First-principles data

Q: What does PBEsol give for Mo5Hf (Cmmm, #65)?
A: The K_0 is 242 GPa.

Measurements on IrO2 (rutile, P42/mnm) at ambient pressure find a band gap of 0 eV (metallic, no gap).
Q: What does rSCAN give for pyrite-type iridium(IV) oxide (at 20 GPa)?
A: The calculated bandgap energy is 0.0 eV.

Experiment gives CdO (Fm-3m) at ambient pressure a volume of 12.94 Å³/atom (diffraction).
Task: estimate the r2SCAN result for B2 cadmium monoxide (at 6 GPa).
Answer: mean atomic volume 12 Å³/atom

Task: estimate the WC result for PtSnO4 (P2/m, #10).
Answer: θ_D^el 434.9 K

Q: What does PBEsol give for SmSF (P4/nmm) (at 16 GPa)?
A: The dilatation ΔV/V is -11.97 %.

Task: estimate the AM05 result for GaRu8 (I4/mmm, #139).
Answer: average DOS within approximately ±0.2 eV of the Fermi level 0.823 states/eV per atom

Task: estimate the r2SCAN result for HfAlScMgO6 (R3, #146).
Answer: θ_D^el 619.1 K

Task: estimate the MACE-MPA-0 (machine-learned potential) result for CrInF6 (R-3).
Answer: Hill shear modulus 30.23 GPa, Young's modulus E in the Hill approximation 67.16 GPa, stiffness matrix element C11 63.01 GPa, stiffness matrix element C12 -12.38 GPa, stiffness matrix element C13 24.22 GPa and stiffness matrix element C33 91.69 GPa